[DFT-LDA] Ni2SSe2 [R-3m] (remark: doubtful: it includes the strain energy of another functional's geometry): formation energy = -0.3 eV/atom
[HSE06 hybrid DFT] infinite-layer CuSrO2 [P4/mmm], pressurized to 4 GPa: theoretical band gap = 0.0 eV; vs experimental value: CuSrO2 (Cmcm): optical gap = 1.42 eV (roughly, for light polarised along the Cu–O chains, at 300 K, by optical absorption and photoreflectance, on a single crystal)
[r2SCAN meta-GGA] AlPd7 [I4/mmm], -1.6% biaxial strain parallel to (001): density of states within about 0.2 eV of the Fermi level = 1.016 states/eV per atom, mean in-plane stress, positive in tension = -2.933 GPa
[GAM] RhCs3H6 [Fm-3m] (remark: doubtful): mean electron effective mass = 0.62 m_e
[r2SCAN meta-GGA] CoNiW2P4 [P-3m1], at 4.5 GPa: lattice constant a = 3.287 Å, lattice constant c = 11.09 Å, density = 9.748 g/cm³, mean distance to the nearest neighbour = 2.301 Å, shortest distance from Co to its first shell of neighbours = 2.232 Å, longest distance from Co to its first shell of neighbours = 2.232 Å
[PET-OMat-S (machine-learned potential)] Mo2La2C3 [C2/m]: volume = 17 Å³/atom
[r2SCAN meta-GGA] Na3BrI2 [P1], ordered Cm structure with 56% unlike-atom pairs (remark: doubtful: it includes the strain energy of another functional's geometry): energy relative to the Imm2 order = 0.020 meV/atom
[DFT (PBEsol)] Pb2GeO4 [I4/mmm]: median energy of the optical transitions = 5.704 eV
[DFT (PBEsol)] Hf3N2 [R-3c]: volume = 14 Å³/atom
[DFT-LDA] semseyite (Pb9Sb8S21), shear strain of +1.12% between the [100] and [010] directions: theoretical band gap = 1.5 eV; vs experimental value: unstrained Pb9Sb8S21 (C2/c): band gap = 1.5 eV (powder, diffuse reflectance absorption edge)
[r2SCAN meta-GGA] SnAg2BaSSe3 [Cm]: mean distance from the Sn site to its 4 nearest neighbours = 2.502 Å
[r2SCAN+rVV10] CuCoSe2 [P-4m2] (remark: not the ground state; doubtful): formation energy = -0.2 eV/atom
[HSE06 hybrid DFT] Zn5CdSSe5 [P3m1]: lattice constant a = 4.043 Å, lattice constant c = 19.91 Å, density = 5.104 g/cm³, mean distance to the nearest neighbour = 2.453 Å, shortest distance from Se to its first shell of neighbours = 2.468 Å, longest distance from Se to its first shell of neighbours = 2.653 Å
[TM] CoLa2O4 [Cmce], FM: net magnetic moment = 0.2 μB/atom
[MACE-MPA-0 (machine-learned potential)] In3PtPd2Zr3 [P-62m]: formation energy = -0.6 eV/atom
[PBEsol+SOC] Al11Cr4 [P-1]: net magnetic moment = 0.3 μB/atom
[SevenNet-0 (machine-learned potential)] Ge5Si4C3 [Pm]: lowest optical phonon at the zone centre (negative if imaginary) = 72.62 cm⁻¹
[rev-vdW-DF2] Al2B3N3P2 [R3m]: volume = 10 Å³/atom
[SCAN] Cd2Cu4MnMg [P4/mmm]: density of states within about 0.4 eV of the Fermi level = 0.312 states/eV per atom, largest spin moment on one atom = 4.086 μB
[SCAN+rVV10] SiN2 [Pa-3]: theoretical band gap = 5.7 eV
[PET-OMAD-S (machine-learned potential)] NbMoPtAl5 [Pmm2]: shear modulus (Hill average) = 80.75 GPa, Young's modulus (Hill average) = 204.6 GPa, Poisson's ratio (Hill average) = 0.267, longitudinal speed of sound in a polycrystal = 5.979 km/s, transverse speed of sound in a polycrystal = 3.373 km/s, elastic Debye temperature = 451.2 K
[r2SCAN meta-GGA] rutile-type IrO2, shear strain of +3.38% between the [100] and [001] directions: density of states within about 0.2 eV of the Fermi level = 0.475 states/eV per atom, energy relative to the unstrained cell = 4.407 meV/atom, shear stress = 3.942 GPa
[PET-OMat-S (machine-learned potential)] Sn3RuY3Ge2 [P-62m], uniaxial strain ε = +0.75% along [1-100]: energy relative to the unstrained cell = 0.157 meV/atom, uniaxial stress, positive in tension = 0.243 GPa
[HSE06 hybrid DFT] Al2Ag2S3Te [C2], uniaxial strain ε = -0.8% along [001]: mean electron effective mass = 0.22 m_e
[DFT-LDA] CuAg3 [Pmmn] (remark: doubtful: it includes the strain energy of another functional's geometry): formation energy = 0.1 eV/atom
[DFT-LDA] PdCs2Se2 [Immm] (remark: doubtful: it includes the strain energy of another functional's geometry): formation energy = -0.9 eV/atom
[v2-sregTM] Hf4C2AsSe [P-6m2], -0.75% biaxial strain parallel to (0001): theoretical band gap = 0.0 eV
[r2SCAN meta-GGA] HfCdN2 [I4_1/amd]: hole mass (harmonic mean over directions) = 0.592 m_e
[rSCAN] VRb3SeTe3 [R3m] (remark: doubtful: it includes the strain energy of another functional's geometry): formation energy = -1.0 eV/atom
[PET-OMAD-S+D3(BJ) (machine-learned potential)] Zn2Cd3MgSe6 [P3m1]: shear modulus (Hill average) = 15.14 GPa, Young's modulus (Hill average) = 41.75 GPa, elastic constant C11 = 76.10 GPa, elastic constant C12 = 47.64 GPa, elastic constant C13 = 43.62 GPa, elastic constant C33 = 97.23 GPa
[HSE06 hybrid DFT] ZrK2PoO6 [Fm-3m]: theoretical smallest direct gap = 2.321 eV
[MS-PBEl] Sn5GaMg4 [P4/mmm], uniaxial strain ε = +3% along [110]: reflectance at 589 nm = 74.04 %, refractive index at 589 nm = 2.529, extinction coefficient at 589 nm = 5.149, refractive index at 193 nm = 0.204, extinction coefficient at 193 nm = 1.966